Simulation summary

Within DFT (PBE), In5AlSb6 (space group P3m1) is found to have a formation energy of -0.12 eV per atom. Within r2SCAN meta-GGA, rock-salt NTi (space group No. 225) is found to have a volume of 9.5 Å³ per atom. When NTi (Fm-3m) is measured, the volume is 9.49 Å³/atom (diffraction). AlTaCl8 (space group P2) was studied in PET-OMat-S+D3(BJ) (machine-learned potential), where its formation energy equals -1.68 eV per atom. TaVCSn (space group Pmm2) was studied in DFT (PBE), where its calculated band gap equals 0.00 eV. Within DFT (PBEsol), S₂Zr (space group No. 137) is found to have a calculated band gap of 0.70 eV. In the lab, S2Zr (C6, P-3m1) shows a band gap of 1.68 eV (indirect). Within RPBE, TaNbP2 (space group P-6) (remark: doubtful: it includes the strain energy of another functional's geometry) is found to have a formation energy of -0.42 eV per atom. Within DFT (PBEsol), Cr3PdN (space group Pm-3m) (remark: doubtful) is found to have a volume of 10.9 Å³ per atom. Within DFT (PBE), As₂Ga₃P (space group No. 156) ((0001)-plane biaxial strain: +1.5%, cell clamped out of plane) is found to have an energy relative to the unstrained cell of 5.144 meV/atom and a mean in-plane stress, positive in tension of 2.332 GPa. Within HSE06 hybrid DFT, O₅RuW (space group No. 107) is found to have a calculated band gap of 0.00 eV. Within DFT (PBEsol), CO₂ (space group No. 154) is found to have a lattice constant a of 4.028 Å, a lattice constant c of 4.593 Å, a density of 3.397 g/cm³, a mean distance to the nearest neighbour of 1.394 Å, a shortest distance from C to its first shell of neighbours of 1.394 Å and a longest distance from C to its first shell of neighbours of 1.399 Å. In the lab, CO2 (cubic, Pa-3) shows a density of 1.56 g/cm³ (194 K). An atomically thin sheet of MoS₂ (in-plane strain: -2.4%, biaxial) was studied in HSE06@PBE, where its calculated band gap equals 2.32 eV. C₅MoSi₄ (space group No. 156) (+2.4% [112̄0] uniaxial strain) was studied in DFT (PBE), where its density of states within about 0.2 eV of the Fermi level equals 0.161 states/eV per atom. Within DFT (PBE), KNaLi2Se2 (space group P4mm) (+1% biaxial strain in the (001) plane) (remark: without LO-TO splitting) is found to have a highest zone-center phonon frequency of 374 cm⁻¹. KSbSe₂ (space group No. 13) (-3% equibiaxial strain in (100)) was studied in PET-MAD-S 1.6 (machine-learned potential), where its lowest optical phonon at the zone centre (negative if imaginary) equals 24.06 cm⁻¹. FeB-type HfSi was studied in BLYP, where its calculated band gap equals 0.00 eV. Within DFT (PBEsol), P₂SnZn (space group No. 31) (remark: doubtful: it includes the strain energy of another functional's geometry) is found to have an energy relative to the I-42d order of 50.26 meV/atom.